First-principles data

## Cu2ZrSc3 (P4/mmm)
r²SCAN results
modulus of elasticity in shear: 42 GPa
E-modulus: 108 GPa

## MgTi3Co4 (Im-3m)
r²SCAN results
modulus of elasticity in shear: 91 GPa
E-modulus: 226 GPa

## Ni2TiMg3 (Fd-3m)
r²SCAN results
modulus of elasticity in shear: 53 GPa
E-modulus: 133 GPa

## Fe5SiO8 (R3m)
r2SCAN+U results
modulus of elasticity in shear: 68 GPa
E-modulus: 181 GPa

## Sr2Au3Zn2 (Cmcm)
r²SCAN results
modulus of elasticity in shear: 20 GPa
E-modulus: 54 GPa

## Ta3Ti5Ba3NaO21 (Cmc21)
LDA results
modulus of elasticity in shear: 78 GPa
E-modulus: 201 GPa

## NiSbO4 (I41md)
r²SCAN results
modulus of elasticity in shear: 94 GPa
E-modulus: 243 GPa

## Ruddlesden–Popper Zr2Sr3O7 (Cmc21)
r²SCAN results
modulus of elasticity in shear: 67 GPa
E-modulus: 173 GPa

## Ti4KO8 (I4/m)
r²SCAN results
modulus of elasticity in shear: 43 GPa
E-modulus: 118 GPa

## MgFe2O4 (P4122)
r²SCAN results
modulus of elasticity in shear: 82 GPa
E-modulus: 214 GPa
measured: MgFe2O4 (alloy, Fd-3m): shear modulus = 80.1 GPa (ultrasonics at 300 MPa)

## Cs2GeF6 (Fm-3m)
r²SCAN results
modulus of elasticity in shear: 7 GPa
E-modulus: 18 GPa

## Mg2CaAs2 (P-3m1)
r2SCAN+rVV10 results
modulus of elasticity in shear: 42 GPa
E-modulus: 100 GPa

## pyrite-type palladium diarsenide
r²SCAN results
modulus of elasticity in shear: 64 GPa
E-modulus: 163 GPa

## CaMn2O4 (Pbcm)
r²SCAN results
modulus of elasticity in shear: 78 GPa
E-modulus: 193 GPa

## GaBiTeO6 (P312)
r²SCAN results
modulus of elasticity in shear: 68 GPa
E-modulus: 178 GPa

## tetragonal pentatantalum trisilicide
r2SCAN+rVV10 results
modulus of elasticity in shear: 127 GPa
E-modulus: 322 GPa

## Co3Fe (Pm-3m)
r²SCAN results
modulus of elasticity in shear: 68 GPa
E-modulus: 183 GPa

## scheelite-type barium tungsten oxide
r2SCAN+U results
modulus of elasticity in shear: 26 GPa
E-modulus: 69 GPa

## 3R-copper scandium oxide
r²SCAN results
modulus of elasticity in shear: 49 GPa
E-modulus: 133 GPa

## V2ZnO4 (Fd-3m)
r²SCAN results
modulus of elasticity in shear: 72 GPa
E-modulus: 191 GPa

## Ca2K2Ge2O7 (P-31m)
r²SCAN results
modulus of elasticity in shear: 45 GPa
E-modulus: 115 GPa

## Ga3CoYGe (Cmcm)
r²SCAN results
modulus of elasticity in shear: 52 GPa
E-modulus: 134 GPa

## TiFeBiSrO6 (R3)
r²SCAN results
modulus of elasticity in shear: 59 GPa
E-modulus: 151 GPa

## rocksalt lanthanum mononitride
r²SCAN results
modulus of elasticity in shear: 72 GPa
E-modulus: 183 GPa

## hafnium(IV) oxide (Pbcn)
r²SCAN results
modulus of elasticity in shear: 83 GPa
E-modulus: 217 GPa
measured: HfO2 (P21/c): shear modulus = 109.2 GPa (powder, sonic resonance at room temperature); HfO2 (monoclinic, P21/c): Young's modulus = 240 GPa (298 K)

## LaTe (P63/mmc)
r2SCAN+rVV10 results
modulus of elasticity in shear: 26 GPa
E-modulus: 68 GPa

## NbTi2Si2 (P4/mbm)
r²SCAN results
modulus of elasticity in shear: 110 GPa
E-modulus: 270 GPa

## Al2Se2S (Cc)
r²SCAN results
modulus of elasticity in shear: 24 GPa
E-modulus: 57 GPa

## Al2Fe8Si (C2/m)
r²SCAN results
modulus of elasticity in shear: 55 GPa
E-modulus: 147 GPa

## Mn2Ta3 (P4/mmm)
r²SCAN results
modulus of elasticity in shear: 112 GPa
E-modulus: 291 GPa

## Ti4CuSe8 (F-43m)
r2SCAN+rVV10 results
modulus of elasticity in shear: 28 GPa
E-modulus: 74 GPa

## In4NiMg (I4/mcm)
r2SCAN+rVV10 results
modulus of elasticity in shear: 26 GPa
E-modulus: 68 GPa